Benchmark for La3GaBr3 (Pm-3m)

Volume
- calculated, PET-OMat-S (machine-learned potential): 33.08 Å³/atom
- calculated, PET-OMAD-S (machine-learned potential): 31.75 Å³/atom
- calculated, DFT-PBEsol: 31.46 Å³/atom
- calculated, r2SCAN+rVV10: 32.53 Å³/atom
- calculated, DFT-PBE: 33.16 Å³/atom
- calculated, DFT-r2SCAN: 33.01 Å³/atom
- experiment: 32.03 Å³/atom (diffraction)

Lattice constant a
- calculated, DFT-PBE: 6.145 Å
- calculated, DFT-r2SCAN: 6.136 Å
- experiment: 6.075 Å (diffraction)